{"formula": "Ni₂Sn₂Y", "sg": "C2/m", "xc": "r²SCAN", "main component Vzz of the EFG tensor at Y [×10²¹ V/m²]": -9.33, "EFG asymmetry parameter η at the Y site": 0.97, "main component Vzz of the EFG tensor at Ni [×10²¹ V/m²]": 2.10, "EFG asymmetry parameter η at the Ni site": 0.92, "magnitude of CQ(Ni) [MHz]": 8.21, "highest NQR transition frequency for Ni [MHz]": 4.65}
{"formula": "Zn2GeO4", "sg": "R-3", "xc": "r²SCAN", "linear pressure coefficient of Eg [meV/GPa]": 30.0, "theoretical dE_g/d ln V [eV]": -3.65, "theoretical change in the smallest direct energy gap per unit volumetric strain [eV]": -3.65, "incompressibility K [GPa]": 122, "expt.": "bulk modulus = 117.8 GPa (powder, 295 K, synchrotron X-ray diffraction in a diamond anvil cell)"}
{"formula": "AgO₈RhS₂", "sg": "C2/m", "xc": "r²SCAN", "hole effective mass along b [mₑ]": 1.4, "mh at 4° to [001] [mₑ]": 2.0, "mh* (4° from a*) [mₑ]": 35}
{"formula": "C₁₈H₁₃FO₂", "sg": "P2₁", "xc": "r2SCAN+rVV10", "theoretical band gap [eV]": 2.07}
{"formula": "PSb₃Ti₅", "sg": "P6₃/mcm", "xc": "r²SCAN", "plasma frequency [eV]": 2.64, "root-mean-square Fermi velocity [×10⁵ m/s]": 2.59, "ρλ [×10⁻¹⁶ Ω m²]": 19.5, "min. plasma freq. [eV]": 2.57, "maximum plasma energy ħω_p [eV]": 2.79, "product of resistivity and electron mean free path along the most favourable axis [×10⁻¹⁶ Ω m²]": 16.9}
{"formula": "Ce₃CrK₃S₈", "sg": "R3̄m", "xc": "r2SCAN+rVV10", "net magnetic moment μ [μB per atom]": 0.33}
{"formula": "Bi₂SrZn", "sg": "I4/mmm", "xc": "r2SCAN+rVV10", "average interband ε₂ between 800 and 2500 nm": 8.4}
{"formula": "Nb2PdSi2", "sg": "C2/m", "xc": "r²SCAN", "R at λ = 450 nm [%]": 49, "R at λ = 550 nm [%]": 51, "R at λ = 633 nm [%]": 54, "R at λ = 650 nm [%]": 54}
{"formula": "In₁₂Mg₁₇", "sg": "I4̄3m", "xc": "r²SCAN", "mean Mg Bader volume [Å3]": 10.7, "mean In Bader volume [Å3]": 40.8}
{"formula": "InRh₂Y", "sg": "P4/mmm", "xc": "r²SCAN", "ε2^inter(0.5 eV)": 55, "ε2^inter(0.75 eV)": 41, "ε2^inter(1 eV)": 32, "ε2^inter(1.25 eV)": 26, "ε2^inter(1.5 eV)": 24, "ε2^inter(2 eV)": 14}
{"formula": "Y2ScZrO", "sg": "P4/mmm", "xc": "r²SCAN", "nearest-neighbour Sc–O distance [Å]": 2.16, "nearest-neighbour Y–O distance [Å]": 2.51, "nearest-neighbour Y–Zr distance [Å]": 3.31}
{"formula": "AlB₄Pu", "sg": "Pbam", "xc": "r²SCAN", "E_f [eV atom⁻¹]": -0.48}
{"formula": "Na₂Sc₂Se₆U", "sg": "C2/m", "xc": "r2SCAN+rVV10", "net magnetic moment μ [μB per atom]": 0.00}
{"formula": "CaMgRh", "sg": "Pnma", "xc": "r²SCAN", "nearest-neighbour Mg–Rh distance [Å]": 2.69, "nearest-neighbour Ca–Rh distance [Å]": 3.01}
{"formula": "As₂S₅", "sg": "Fdd2", "xc": "r2SCAN+rVV10", "m*_DOS (electrons) [mₑ]": 1.9, "effective conduction band density of states (300 K) [cm^-3]": 6.4e+19, "spacing of the two lowest CBs [eV]": 0.08, "effective mass of a hole (m*h) [mₑ]": 1.4, "density-of-states mass md* for holes [mₑ]": 3.3, "effective density of states in the valence band at room temperature [cm^-3]": 1.5e+20}
{"formula": "Co₄Cs₇Se₈", "sg": "C2/c", "xc": "r2SCAN+rVV10", "highest spin moment in any atom-centred sphere [μB]": 2.40, "energy difference E_non-AM − EAM between the most stable non-altermagnetic and altermagnetic orders [meV per magnetic atom]": -6.2}
{"formula": "GeI₆ScTl", "sg": "P312", "xc": "r2SCAN+rVV10", "E_f [eV atom⁻¹]": -0.87}
{"formula": "Cu₂GaSiSr", "sg": "Imm2", "xc": "r²SCAN", "ρλ along the worst axis [×10⁻¹⁶ Ω m²]": 15.0}
{"formula": "BaZn2Al4", "sg": "Cmmm", "xc": "r²SCAN", "width of the hyperbolic frequency range [eV]": 0.00, "average interband ε₂ between 800 and 2500 nm": 43}
{"formula": "F₆FeSn₂", "sg": "P2₁/c", "case": "Sn-119 Mossbauer data", "xc": "r²SCAN", "δIS (Sn, rel. to CaSnO₃ or SnO₂) [mm/s]": 3.38, "QS(Sn) [mm/s]": 1.97, "main component Vzz of the EFG tensor at Sn [×10²¹ V/m²]": -23.7, "EFG asymmetry parameter η at the Sn site": 0.09}
{"formula": "Br₆Cl₂CoLi₆", "sg": "R3̄m", "xc": "r2SCAN+U", "net magnetic moment μ [μB per atom]": 0.00}
{"formula": "Al₃MgPd₄Sr₂", "sg": "P4̄m2", "xc": "r²SCAN", "theoretical band gap [eV]": 0.00}
{"formula": "Cu₂InSi", "sg": "P2₁/m", "xc": "r²SCAN", "unscreened Drude plasma energy [eV]": 6.45, "minimum unscreened plasma energy over polarizations [eV]": 6.02, "energy of the lowest plasmon mode [eV]": 14.02, "−Re(ε)/Im(ε) at a wavelength of 633 nm": 0.48, "opaque-surface solar absorptance α_sol [%]": 29, "luminous transmittance T_lum for a 10 nm thin film [%]": 16}
{"formula": "Co₇Ir", "sg": "Fm3̄m", "xc": "r²SCAN", "site-resolved magnetic moment (Ir) [μB]": 0.79}